Simulation summary

We ran MACE-MPA-0 (machine-learned potential) on C3 Hf1 V1 W1 (P-3m1, #164) and found that its softest optical mode frequency at q = 0 (negative if unstable) is 53.93 cm-1.

When alpha-Ga2O3 (R-3c) is calculated with DFT-PBE, the softest optical mode frequency at q = 0 (negative if unstable) is 143.5 cm-1, the mean electronic dielectric constant ε∞ is 4.487, the long-wavelength refractive index n∞ averaged over polarisation directions is 2.118 and the birefringence (ne − no) is -0.027. Measurements on Ga2O3 (R-3c) find an electronic permittivity of 3.69 (α, corundum). Measurements on Ga2O3 (R-3c) find a refractive index of 2.01 (film, 269 nm, at 633 nm, spectroscopic ellipsometry).